Computed values

1. Sr2ZrSnO6 (I4/m, tetragonal): DFT (PBE) (remark: doubtful: it includes the strain energy of another functional's geometry) formation energy per atom -2.79 eV atom⁻¹
2. ordered Sn0.25Si0.75 (C2, monoclinic): DFT (PBEsol) (remark: doubtful: it includes the strain energy of another functional's geometry) formation energy per atom 0.21 eV atom⁻¹
3. ordered Sn0.0625Ge0.5625Si0.375 (P3m1, trigonal): r2SCAN meta-GGA (remark: doubtful: it includes the strain energy of another functional's geometry) formation energy per atom 0.06 eV atom⁻¹
4. ScPb2NbO6 (Amm2, orthorhombic): RPBE (remark: doubtful: it includes the strain energy of another functional's geometry) formation energy per atom -2.19 eV atom⁻¹
5. ordered In0.5Ga0.5P0.25As0.75 (Pm, monoclinic): DFT (PBEsol) formation energy per atom -0.24 eV atom⁻¹
6. TaMn2B6 (P6/mmm, hexagonal): DFT (PBEsol) formation energy per atom -0.47 eV atom⁻¹
7. MgRhGe3 (I4mm, tetragonal): DFT (PBE) (remark: doubtful: it includes the strain energy of another functional's geometry) formation energy per atom -0.15 eV atom⁻¹
8. TaWMoS6 (P3m1, trigonal): rVV10 formation energy per atom -1.00 eV atom⁻¹
9. Zn3PSb (Pmm2, orthorhombic): DFT (PBE) formation energy per atom 0.09 eV atom⁻¹
10. rock salt TlCl: SCAN formation energy per atom -1.11 eV atom⁻¹; vs measured: TlCl (Pm-3m): formation enthalpy = -204.1 kJ/mol (298 K)
11. Ir2Cu3Al3 (P-6m2, hexagonal): DFT (PBE) formation energy per atom -0.33 eV atom⁻¹
12. zinc-blende NbN (F-43m): PW91 formation energy per atom -0.79 eV atom⁻¹; vs measured: NbN (phase not stated): formation enthalpy = -235.1 kJ/mol (298 K)
13. WMoN (R3m, rhombohedral): r2SCAN meta-GGA (remark: doubtful: it includes the strain energy of another functional's geometry) formation energy per atom -0.24 eV atom⁻¹
14. ordered Mg0.5Cd0.5In2S4 (F-43m, cubic): DFT (PBE) formation energy per atom -0.70 eV atom⁻¹
15. wurtzite MgTe: PET-OMat-S (machine-learned potential) formation energy per atom -0.88 eV atom⁻¹; vs measured: formation enthalpy = -208 kJ/mol (powder, tabulated experimental enthalpy)
16. BC2O (Pmm2, orthorhombic): DFT (PBE) (remark: doubtful: it includes the strain energy of another functional's geometry) formation energy per atom -0.25 eV atom⁻¹